DFT results

- Hf2SnGeO8 [Cmm2]: PBEsol volume 11.6 Å³/atom
- HgIn₂SnI₄ [C2/m]: MACE-MPA-0 (machine-learned potential) volume 40.9 Å³/atom
- ordered Si₀.₅Ge₀.₁₂₅Sn₀.₃₇₅ [Cmm2], +3% biaxial strain in the (001) plane: PET-MAD-S 1.6 (machine-learned potential) volume 26.4 Å³/atom
- Ga₄Al₃P₄As₃ [R3m]: MACE-MPA-0 (machine-learned potential) volume 22.0 Å³/atom
- K₃Cu₃P₂ [R-3m]: r2SCAN volume 23.1 Å³/atom [expt.: volume = 23.53 Å³/atom (diffraction)]
- InSnSb [P6₃mc], -1.2% uniaxial strain along [0001]: r2SCAN volume 29.8 Å³/atom
- ilmenite zinc metastannate: LDA volume 11.1 Å³/atom
- ZnTe [F-43m]: MACE-MPA-0 (machine-learned potential) volume 29.9 Å³/atom [expt.: volume = 28.22 Å³/atom (diffraction)]
- CuNb₅ [Cmmm]: HSE06 volume 17.1 Å³/atom
- PtFe₃ [R-3m]: PBEsol volume 12.6 Å³/atom [expt.: PtFe3 (Pm-3m): volume = 14.49 Å³/atom (diffraction)]
- CdZn2S2Se [I-4m2]: PBEsol volume 22.0 Å³/atom
- Sc₄Ga₃N₇ [R3m]: HSE06 volume 10.5 Å³/atom
- TaTiW8 [P-1]: r2SCAN volume 16.0 Å³/atom
- MoCuAl4 [P4/mmm]: LDA volume 16.5 Å³/atom
- LaPt3Al2 [P6/mmm]: HSE06 volume 18.1 Å³/atom
- Rb2AuH5 [I4mm]: PBEsol volume 19.3 Å³/atom
- YNiB₂ [Amm2], +0.75% uniaxial strain along [100]: SCAN+rVV10 volume 13.6 Å³/atom
- LaNiSi₂ [R-3m]: optB86b-vdW volume 18.2 Å³/atom
- In₂Ga₂BAs₅ [I-4m2], +3% uniaxial strain along [110]: PET-OMAD-S (machine-learned potential) volume 22.9 Å³/atom
- CaMgSi₃ [Pmn2₁]: LDA volume 21.7 Å³/atom
- ordered CsMgP₀.₅Sb₀.₅ [P4mm]: TPSS volume 33.6 Å³/atom
- Al₃BP₄ [Pmm2]: r2SCAN volume 18.1 Å³/atom
- PtHgF₆ [R-3]: PET-OMat-S+D3(BJ) (machine-learned potential) volume 14.5 Å³/atom
- Cu₂GeS₃ (copper germanium sulfide) [Imm2], -2.25% uniaxial strain along [010]: HSEsol volume 17.8 Å³/atom
- LuScHfC₂ [Imm2]: r2SCAN volume 16.1 Å³/atom
- Ti₂NbWN₂ [P4mm]: TM volume 12.3 Å³/atom
- CdHgS2 [R3m]: r²SCAN+D3(BJ)-ATM volume 25.4 Å³/atom
- Y₃LiNiCuAl₃ [P-6]: r2SCAN volume 19.5 Å³/atom
- ordered Sc₀.₇₅In₀.₂₅N [I4/mmm], -2% uniaxial strain along [001]: PET-OMAD-S (machine-learned potential) volume 11.4 Å³/atom
- Sr2TiNbO6 [I4/m], +3% uniaxial strain along [110]: PBEsol volume 12.6 Å³/atom
- SiC₂P₄ [Pn-3m]: MS0 volume 48.7 Å³/atom
- IrPtSi [F-43m]: revTPSS volume 14.8 Å³/atom